S4SnTa, two-dimensional structure, uniaxial strain of +1.5% in the sheet plane, transverse to the shortest primitive vector, no Poisson relaxation by GGA-PBEsol → average nearest-neighbour interatomic distance 2.484 Å, thickness d from the bottommost to the topmost atom 2.851 Å, minimum first-shell distance around S 2.455 Å, maximum first-shell bond length around sulfur 2.653 Å
YS in Fm-3m, on the lattice of LaS by DFT-LDA → calculated electronic band gap 0.00 eV; vs measured: unstrained YS (Fm-3m): band gap = 0 eV (a metal, no gap)
cubic CsFeLaO6Ta in F-43m by vdW-DF-C09 → magnetization M 0.49 μB per atom
rutile GeO2 by r2SCAN meta-GGA (remark: doubtful: it includes the strain energy of another functional's geometry) → formation energy -1.82 eV/atom; vs measured: formation enthalpy = -580.1 kJ/mol (298.15 K)
CuAu-ordered GaP0.5As0.5 by GFN1-xTB (tight binding) → atomic volume 23.2 Å³ per atom
rhombohedral AlFeLa2O6 in R-3, -1.5% [0001] uniaxial strain by GGA-PBE → calculated electronic band gap 0.59 eV
cubic CaO3Pb in Pm-3m by MACE-MPA-0 (machine-learned potential) → atomic volume 15.2 Å³ per atom
hexagonal Br3Ru in P63/mcm, -1.2% equibiaxial strain in (0001) by DFT-LDA → density of states within about 0.2 eV of the Fermi energy 0.649 states/eV per atom, strain-induced change in total energy 1.334 meV per atom, ⟨σ_∥⟩ (tension positive) -0.845 GPa
Nb2TiVSe8 in C2/m, +1.5% biaxial strain in the (001) plane, other dimensions held by GGA-PBEsol → density of states within about 0.4 eV of the Fermi energy 0.599 states/eV per atom, DOS spin polarization near E_F 30.06 %, largest single-site spin moment (m_max) 1.416 μ_B, strain-induced change in total energy 3.886 meV per atom, ⟨σ_∥⟩ (tension positive) 2.140 GPa
Br4CdCu, two-dimensional structure by GGA-PBE → work function 6.43 eV
TaNbAs2 in Imm2 by MACE-MPA-0+D3(BJ) (machine-learned potential) → atomic volume 17.0 Å³ per atom
monoclinic LiMnSeTe in Cm, +3% [100] uniaxial strain by PET-OMat-S (machine-learned potential) → atomic volume 26.2 Å³ per atom
trigonal SeTaTe3W in P3m1 by rev-vdW-DF2 → density of states within about 0.2 eV of the Fermi energy 0.631 states/eV per atom
hexagonal PbSe2Ta in P-6m2, -3% [11-20] uniaxial strain by r2SCAN meta-GGA → density of states within about 0.2 eV of the Fermi energy 0.346 states/eV per atom, Fermi-surface average of v_F 5.344 10⁵ m/s
rhombohedral Cl4LiN4Zr4 in R-3m, -1.5% equibiaxial strain in (0001) by PBE+D3(BJ) → atomic volume 16.2 Å³ per atom
Pb3SnS2Se2 in Pmmm, -1% uniaxial strain along [100] by HSEsol → calculated electronic band gap 0.21 eV
orthorhombic AgCu2Sn in Amm2, +1% equibiaxial strain in (100) by GGA-PBEsol → maximum first-shell bond length around silver 3.071 Å, (100) out-of-plane strain -1.053 %
Ti2N2O in Cmc21 by GGA-PBEsol → B_0 103 GPa
LuSbPNF2 in Pm by GGA-PBE → unit-cell edge length a 7.079 Å, b-axis lattice constant 3.767 Å, lattice parameter c 8.314 Å, density ρ 5.742 g/cm³, average nearest-neighbour interatomic distance 2.152 Å, lattice angle β of the conventional cell 97.83 deg
hexagonal GePt in P63mc by DFT-LDA → formation energy -0.21 eV/atom; vs measured: GePt (Pnma): formation enthalpy = -90.79 kJ/mol, or -0.4705 eV/atom (direct synthesis calorimetry)
tetragonal Cl2FNa3 in I4/mmm by SevenNet-0+D3(BJ) (machine-learned potential) → atomic volume 19.1 Å³ per atom
GaSb-I by PBE0 → calculated smallest direct gap 0.930 eV; vs measured: band gap = 0.72 eV (sphalerite, at Γ)
tetragonal CuFPSn in P4/mmm by GGA-PBE → unit-cell edge length a 3.975 Å, lattice parameter c 4.525 Å, density ρ 5.395 g/cm³, average nearest-neighbour interatomic distance 2.262 Å
monoclinic CGeSi2 in Cm, -1.2% equibiaxial strain in (010) by GGA-PBE → maximum first-shell bond length around carbon 2.016 Å, (010) out-of-plane strain 0.805 %
monoclinic ordered AlSe0.625S0.375 in Pm, (001) biaxial strain, ε_∥ = +2.4%, ε_⊥ = 0 by optB88-vdW → calculated smallest direct gap 1.209 eV
bcc W by AM05 → density of states within about 0.2 eV of the Fermi energy 0.440 states/eV per atom, Fermi-surface average of v_F 8.288 10⁵ m/s, VRH shear modulus G 162.1 GPa, VRH-averaged elastic modulus E 418.9 GPa, single-crystal elastic constant C11 560.1 GPa, single-crystal elastic constant C12 223.0 GPa; vs measured: shear modulus = 158 GPa, Young's modulus = 411 GPa (bcc), C11 = 523 GPa (single crystal, 293 K), C12 = 198 GPa (bcc, single crystal, 298 K)
rhombohedral InSe, -1.6% [11-20] uniaxial strain by HSE06+D3(BJ)-ATM (remark: doubtful: the step to a band edge, which was taken from another method's bands, may not hold here) → calculated electronic band gap 0.96 eV; vs measured: unstrained InSe (γ, R3m): band gap = 1.29 eV
Ba2TiSnO6 in P4/mmm by HSE03 → calculated electronic band gap 3.74 eV
orthorhombic BPTe4 in I222 by r²SCAN+D3(BJ) → density of states within about 0.2 eV of the Fermi energy 0.233 states/eV per atom
orthorhombic BN in Fmm2, -3% [010] uniaxial strain by DFT-LDA (remark: without LO-TO splitting) → ω_max(Γ) 1380 cm^-1; vs measured: unstrained BN (hexagonal layered (h-BN), P63/mmc): highest zone-centre phonon = 1365 cm⁻¹ (powder, Raman spectroscopy)
cubic ordered In0.75Ga0.25N in P-43m, (110) biaxial strain, ε_∥ = +3.6%, ε_⊥ = 0 by GGA-PBEsol → average nearest-neighbour interatomic distance 2.088 Å, minimum first-shell distance around Ga 2.014 Å, maximum first-shell bond length around gallium 2.039 Å
cubic BiMg3 in Pm-3m by DFT-LDA → B_0 48 GPa